{"compound": "ordered Zn2Sn0.5Si0.5O4", "space_group": "#216", "method": "rigid-ion Morse (force field)", "Voigt–Reuss–Hill shear modulus [GPa]": 51.71, "E_VRH [GPa]": 139.5, "elastic tensor component C11 [GPa]": 188.7, "elastic tensor component C12 [GPa]": 136.9, "elastic tensor component C44 [GPa]": 81.91, "Poisson's ratio (Hill)": 0.349}
{"compound": "Mo1 O9 W2", "space_group": "#65", "method": "PET-OMat-S (machine-learned potential)", "Voigt–Reuss–Hill shear modulus [GPa]": 107.5, "E_VRH [GPa]": 264.6, "Poisson's ratio (Hill)": 0.231, "aggregate compressional wave velocity VP [km/s]": 7.527, "transverse sound velocity vt of the polycrystalline aggregate [km/s]": 4.450, "θD from elastic constants [K]": 588.7}
{"compound": "Ni1 Pd1 Sn8", "space_group": "#21", "method": "SevenNet-l3i5 (machine-learned potential)", "Voigt–Reuss–Hill shear modulus [GPa]": 9.32, "E_VRH [GPa]": 26.42, "Poisson's ratio (Hill)": 0.417, "aggregate compressional wave velocity VP [km/s]": 2.914, "transverse sound velocity vt of the polycrystalline aggregate [km/s]": 1.099, "θD from elastic constants [K]": 128.7}
{"compound": "InGa3As4", "space_group": "Cm", "method": "MACE-MPA-0 (machine-learned potential)", "Voigt–Reuss–Hill shear modulus [GPa]": 26.76, "E_VRH [GPa]": 69.18, "Poisson's ratio (Hill)": 0.292, "Vickers hardness predicted by an empirical model [GPa]": 4.041, "aggregate compressional wave velocity VP [km/s]": 4.222, "transverse sound velocity vt of the polycrystalline aggregate [km/s]": 2.287}
{"compound": "Al4 N1 P3", "space_group": "#38", "method": "GFN1-xTB (tight binding)", "Voigt–Reuss–Hill shear modulus [GPa]": 33.80, "E_VRH [GPa]": 87.68, "Poisson's ratio (Hill)": 0.297, "Vickers hardness predicted by an empirical model [GPa]": 5.104, "aggregate compressional wave velocity VP [km/s]": 7.127, "transverse sound velocity vt of the polycrystalline aggregate [km/s]": 3.830}
{"compound": "Ge7C", "space_group": "Amm2", "method": "PET-MAD-S 1.6 (machine-learned potential)", "Voigt–Reuss–Hill shear modulus [GPa]": 41.55, "E_VRH [GPa]": 104.2, "Poisson's ratio (Hill)": 0.255, "Vickers hardness predicted by an empirical model [GPa]": 6.274, "aggregate compressional wave velocity VP [km/s]": 4.949, "transverse sound velocity vt of the polycrystalline aggregate [km/s]": 2.840}
{"compound": "ordered In0.75Al0.25N", "space_group": "#6", "method": "GFN1-xTB (tight binding)", "Voigt–Reuss–Hill shear modulus [GPa]": 31.99, "E_VRH [GPa]": 84.71, "Poisson's ratio (Hill)": 0.324, "Vickers hardness predicted by an empirical model [GPa]": 4.830, "aggregate compressional wave velocity VP [km/s]": 4.717, "transverse sound velocity vt of the polycrystalline aggregate [km/s]": 2.405}
{"compound": "TiAl3 (titanium trialuminide)", "space_group": "#221", "system": "on the lattice of HfAl3", "method": "MACE-MPA-0 (machine-learned potential)", "Voigt–Reuss–Hill shear modulus [GPa]": 46.35, "E_VRH [GPa]": 113.3, "elastic tensor component C11 [GPa]": 117.3, "elastic tensor component C12 [GPa]": 43.17, "elastic tensor component C44 [GPa]": 53.84, "Poisson's ratio (Hill)": 0.222, "experiment": "unstrained TiAl3 (I4/mmm): Poisson's ratio = 0.18; unstrained TiAl3 (tI8, I4/mmm): shear modulus = 93 GPa (polycrystal, average of single-crystal constants); unstrained TiAl3 (I4/mmm): Young's modulus = 215 GPa"}
{"compound": "ordered Mg0.2Zn0.8O", "space_group": "#160", "method": "SevenNet-0 (machine-learned potential)", "Voigt–Reuss–Hill shear modulus [GPa]": 38.55, "E_VRH [GPa]": 104.9, "elastic tensor component C11 [GPa]": 197.0, "elastic tensor component C12 [GPa]": 99.04, "elastic tensor component C13 [GPa]": 83.01, "elastic tensor component C33 [GPa]": 210.3}
{"compound": "Ge3 Hf3 N8", "space_group": "#5", "method": "PET-MAD-S 1.6 (machine-learned potential)", "Voigt–Reuss–Hill shear modulus [GPa]": 57.61, "E_VRH [GPa]": 153.2, "Poisson's ratio (Hill)": 0.329, "aggregate compressional wave velocity VP [km/s]": 5.229, "transverse sound velocity vt of the polycrystalline aggregate [km/s]": 2.639, "θD from elastic constants [K]": 380.5}
{"compound": "ordered Sn0.5Ge0.5Te", "space_group": "#6", "method": "PET-OMat-S (machine-learned potential)", "Voigt–Reuss–Hill shear modulus [GPa]": 17.06, "E_VRH [GPa]": 43.29, "Poisson's ratio (Hill)": 0.269, "aggregate compressional wave velocity VP [km/s]": 3.020, "transverse sound velocity vt of the polycrystalline aggregate [km/s]": 1.699, "θD from elastic constants [K]": 178.5}
{"compound": "GaP (gallium phosphide)", "method": "LDA", "Voigt–Reuss–Hill shear modulus [GPa]": 55.82, "E_VRH [GPa]": 138.7, "elastic tensor component C11 [GPa]": 141.9, "elastic tensor component C12 [GPa]": 63.61, "elastic tensor component C44 [GPa]": 70.83, "experiment": "shear modulus = 55.3 GPa (isotropic average of measured elastic constants), Young's modulus = 142.9 GPa (zincblende, isotropic polycrystal average), C11 = 140.5 GPa (cubic), C12 = 62.1 GPa (298 K), C44 = 70.33 GPa (single crystal, 300 K)"}
{"compound": "ordered Ba0.5Ca0.5H2", "space_group": "#31", "method": "SevenNet-l3i5 (machine-learned potential)", "Voigt–Reuss–Hill shear modulus [GPa]": 13.66, "E_VRH [GPa]": 35.66, "Poisson's ratio (Hill)": 0.305, "aggregate compressional wave velocity VP [km/s]": 3.830, "transverse sound velocity vt of the polycrystalline aggregate [km/s]": 2.028, "θD from elastic constants [K]": 272.9}
{"compound": "Ba2 O6 Ta1 Ti1", "space_group": "#123", "method": "PET-OMat-S (machine-learned potential)", "Voigt–Reuss–Hill shear modulus [GPa]": 96.60, "E_VRH [GPa]": 240.7, "elastic tensor component C11 [GPa]": 309.9, "elastic tensor component C12 [GPa]": 95.97, "elastic tensor component C13 [GPa]": 89.76, "elastic tensor component C33 [GPa]": 257.4}
{"compound": "rock salt lanthanum phosphide", "space_group": "#225", "method": "LDA", "Voigt–Reuss–Hill shear modulus [GPa]": 49.46, "E_VRH [GPa]": 123.8, "elastic tensor component C11 [GPa]": 193.8, "elastic tensor component C12 [GPa]": 27.80, "elastic tensor component C44 [GPa]": 34.49, "Poisson's ratio (Hill)": 0.252}
{"compound": "B2 HfCo", "space_group": "Pm-3m", "method": "MACE-MPA-0 (machine-learned potential)", "remark": "not the ground state", "Voigt–Reuss–Hill shear modulus [GPa]": 54.06, "E_VRH [GPa]": 144.3, "elastic tensor component C11 [GPa]": 214.9, "elastic tensor component C12 [GPa]": 110.5, "elastic tensor component C44 [GPa]": 55.32, "Poisson's ratio (Hill)": 0.335}
{"compound": "Mo (molybdenum)", "method": "EAM (force field)", "Voigt–Reuss–Hill shear modulus [GPa]": 123.7, "E_VRH [GPa]": 320.4, "elastic tensor component C11 [GPa]": 449.4, "elastic tensor component C12 [GPa]": 167.1, "elastic tensor component C44 [GPa]": 113.2, "Poisson's ratio (Hill)": 0.295, "experiment": "shear modulus = 125.6 GPa, Young's modulus = 320 GPa (bcc, 293 K), C11 = 460 GPa (bcc, single crystal, 298 K), C12 = 173 GPa (bcc), C44 = 109.2 GPa (single crystal, 273 K), Poisson's ratio = 0.3"}
{"compound": "OsCoNiSi6", "space_group": "Imm2", "method": "MACE-MPA-0 (machine-learned potential)", "Voigt–Reuss–Hill shear modulus [GPa]": 31.06, "E_VRH [GPa]": 87.83}
{"compound": "Ba2 O6 Sc1 Ta1", "space_group": "#123", "method": "PBEsol", "Voigt–Reuss–Hill shear modulus [GPa]": 100.5, "E_VRH [GPa]": 249.2, "elastic tensor component C11 [GPa]": 333.2, "elastic tensor component C12 [GPa]": 89.15, "elastic tensor component C13 [GPa]": 81.44}
{"compound": "Fe1 Lu1 Pt1", "space_group": "#74", "method": "PET-OMat-S (machine-learned potential)", "Voigt–Reuss–Hill shear modulus [GPa]": 62.58, "E_VRH [GPa]": 159.5}
{"compound": "SnZr3S2Se6", "space_group": "Pm", "method": "GFN1-xTB (tight binding)", "remark": "doubtful: it relaxed to a cell whose proportions differ from the given one's by over 8%", "Voigt–Reuss–Hill shear modulus [GPa]": 14.75, "E_VRH [GPa]": 39.70}
{"compound": "Cd1 Hg1 Te3 Zn1", "space_group": "#44", "method": "SevenNet-l3i5 (machine-learned potential)", "Voigt–Reuss–Hill shear modulus [GPa]": 14.07, "E_VRH [GPa]": 37.46, "Poisson's ratio (Hill)": 0.331, "aggregate compressional wave velocity VP [km/s]": 3.006, "transverse sound velocity vt of the polycrystalline aggregate [km/s]": 1.511, "θD from elastic constants [K]": 155.5}
{"compound": "Cd3 Se1 Te2", "space_group": "#119", "method": "LDA", "Voigt–Reuss–Hill shear modulus [GPa]": 14.37, "E_VRH [GPa]": 39.45, "elastic tensor component C11 [GPa]": 76.20, "elastic tensor component C12 [GPa]": 34.19, "elastic tensor component C13 [GPa]": 45.95}
{"compound": "ordered Sc0.5In0.5N", "space_group": "#123", "method": "LDA", "Voigt–Reuss–Hill shear modulus [GPa]": 126.6, "E_VRH [GPa]": 314.2, "elastic tensor component C11 [GPa]": 399.4, "elastic tensor component C12 [GPa]": 92.09, "elastic tensor component C13 [GPa]": 129.7}